## pyrite-type platinum diphosphide
DFT-PBEsol results
volume: 15.4 Å³/atom
lab value: volume 15.40 Å³/atom (diffraction)

## ilmenite sodium bismuthate (space group R-3)
DFT-PBE results
volume: 15.1 Å³/atom
lab value: volume 14.30 Å³/atom (diffraction)

## platinum ditelluride (space group P-3m1)
DFT-PBEsol results
volume: 25.2 Å³/atom
lab value: volume 24.43 Å³/atom (diffraction)

## 3R-copper aluminum oxide
DFT (r2SCAN) results
volume: 9.9 Å³/atom
lab value: volume 10.04 Å³/atom (diffraction)

## Sr2ZrPbO6 (space group P4/mmm)
DFT-PBE results
volume: 15.1 Å³/atom

## Cd2SSe (space group P3m1)
MACE-MPA-0 (machine-learned potential) results
volume: 28.2 Å³/atom

## Cu (space group Fm-3m)
DFT-PBE results
volume: 12.0 Å³/atom
lab value: volume 11.60 Å³/atom (diffraction)

## Cr21Ga2C6 (space group Fm-3m)
DFT-PBE results
volume: 10.3 Å³/atom

## Cd4S3Se (space group Amm2), -1.5% uniaxial strain along [010]
AM05 results
volume: 25.4 Å³/atom

## GeZrO3 (space group Amm2)
PET-OMat-S (machine-learned potential) results
volume: 14.5 Å³/atom

## Mg2Cd3Te5 (space group R3m), -2% uniaxial strain along [0001]
DFT (r2SCAN) results
volume: 34.3 Å³/atom

## ZnSiS3 (space group R3c)
PET-OMat-S (machine-learned potential) results
volume: 17.3 Å³/atom

## WCoPtNi (space group Pmmm), -0.8% biaxial strain in the (001) plane
DFT-PBEsol results
volume: 12.6 Å³/atom

## Zr4Al3 (space group P6/mmm), +2.4% biaxial strain in the (0001) plane
EAM (force field) results
remark: doubtful: it relaxed to a cell whose proportions differ from the given one's by over 8%
volume: 21.1 Å³/atom

## niobium diantimonide (space group C2/m)
DFT-PBE results
volume: 23.0 Å³/atom
lab value: volume 22.35 Å³/atom (diffraction)

## millerite-type nickel selenide
DFT (r2SCAN) results
volume: 15.8 Å³/atom
lab value: NiSe (P63/mmc): volume 15.51 Å³/atom (diffraction)

## CTiO4 (space group I41/amd)
MACE-MPA-0 (machine-learned potential) results
volume: 8.7 Å³/atom

## Mg3FeSi2O8 (space group Pmc21)
SevenNet-0 (machine-learned potential) results
volume: 10.9 Å³/atom

## brookite titanium dioxide, +1.6% biaxial strain in the (010) plane
Buckingham (force field) results
volume: 10.7 Å³/atom
lab value: unstrained TiO2 (Pbca): volume 10.72 Å³/atom (diffraction)

## Co4GeSi3 (space group R3), -1.5% biaxial strain in the (0001) plane
DFT (r2SCAN) results
volume: 10.7 Å³/atom

## HfTaAl3C4 (space group P-6m2), +0.8% uniaxial strain along [1-100]
DFT-PBEsol results
volume: 11.3 Å³/atom

## MgZn2O3 (space group Cmc21), +1.5% biaxial strain in the (001) plane
PET-MAD-S 1.6 (machine-learned potential) results
volume: 12.0 Å³/atom

## LiNbSO (space group Pmm2), -0.8% uniaxial strain along [100]
DFT-PBE results
volume: 15.3 Å³/atom

## FeGeSi (space group Fmmm), -1.5% biaxial strain in the (001) plane
MACE-MPA-0 (machine-learned potential) results
volume: 13.1 Å³/atom

## SnMoO4 (space group Cmmm), +1.5% biaxial strain in the (001) plane
DFT-PBE results
volume: 12.5 Å³/atom

## AlBN2 (space group R32)
DFT (LDA) results
volume: 10.2 Å³/atom

## K2TeCl6 (space group Fm-3m), at 1 GPa
PBE+D3(BJ)-ATM results
volume: 27.4 Å³/atom
lab value: K2TeCl6 (Fm-3m) at ambient pressure: volume 28.96 Å³/atom (diffraction)

## CdSnO2 (space group P4mm)
PBEsol+D3 results
volume: 16.2 Å³/atom

## manganese silicon nitride (space group Pna21)
DFT-PBEsol results
volume: 10.4 Å³/atom
lab value: volume 10.83 Å³/atom (diffraction)

## ScGe2SbSe5 (space group P3m1)
DFT (LDA) results
volume: 22.8 Å³/atom

## Ga2AlBP4 (space group Cm)
DFT (LDA) results
volume: 17.5 Å³/atom

## antiperovskite Mn3GaC
DFT-PBE results
volume: 11.0 Å³/atom
lab value: volume 11.83 Å³/atom (diffraction)